Calculations on rhombohedral InGa3NSb3 (space group #160) with r2SCAN (remark: doubtful: it includes the strain energy of another functional's geometry) yield a formation energy of 0.01 eV per atom. With PBEsol, we obtain for monoclinic Na3Cu5O4 (sodium copper oxide) (space group #8) (-2.4% isotropic strain within the (001) plane) a lattice constant a of 5.590 Å, a lattice constant b of 5.897 Å, a lattice constant c of 9.806 Å, a density of 4.650 g/cm³, a mean distance to the nearest neighbour of 1.934 Å and a shortest distance from O to its first shell of neighbours of 1.779 Å. Experiment gives unstrained NbAs (I41md) a band gap of 0 eV (metallic, no gap). With WC, we obtain for tetragonal NbAs (niobium arsenide) (space group #109) (+2% isotropic strain within the (001) plane) a calculated band gap of 0.00 eV. Calculations on orthorhombic ordered Ba0.5Sr0.5ZrO3 (space group #25) with r2SCAN yield a mean electron effective mass of 0.60 electron masses. Measurements on unstrained Pd (Fm-3m) find a volume of 14.71 Å³/atom (diffraction). Calculations on hexagonal close-packed Pd (+1% isotropic strain within the (10-10) plane) with PBEsol yield a volume of 14.7 Å³ per atom. With LAK, we obtain for trigonal CrZr4NbN6 (chromium zirconium niobium nitride) (space group #164) (in the CrTi4NbN6 lattice) a net magnetic moment of 0.16 μB per atom. Calculations on monoclinic W2MoCrN4 (tungsten molybdenum chromium nitride) (space group #8) (+1.5% biaxial strain in (100), no Poisson relaxation) with PBE (remark: doubtful) yield a density of states within about 0.2 eV of the Fermi level of 0.514 states/eV per atom, an energy relative to the unstrained cell of 9.844 meV/atom and a mean in-plane stress, positive in tension of 10.76 GPa. With PBEsol, we obtain for monoclinic ScVAlAs (scandium vanadium aluminum arsenide) (space group #6) a volume of 16.3 Å³ per atom. Calculations on orthorhombic SrTiNi2Zn intermetallic (space group #38) (-1% isotropic strain within the (001) plane) with PBEsol yield a volume of 17.6 Å³ per atom. Calculations on cubic Cs2YAgF6 (cesium yttrium silver fluoride) (space group #225) (+1.5% isotropic strain within the (110) plane) with AM05 yield a mean electron effective mass of 0.57 electron masses. With LDA, we obtain for VGe2Sb (space group P3m1) (at 2 GPa) a density of states within about 0.4 eV of the Fermi level of 0.698 states/eV per atom. In experiments on unstrained BaTiO3 (phase not stated), the electron mass is 10 m_e (smallest effective mass, slightly oxygen-deficient). With PBE, we obtain for tetragonal BaTiO3 (barium titanium oxide) (space group #87) (-2% isotropic strain within the (001) plane) (remark: doubtful) a mean electron effective mass of 1.75 electron masses.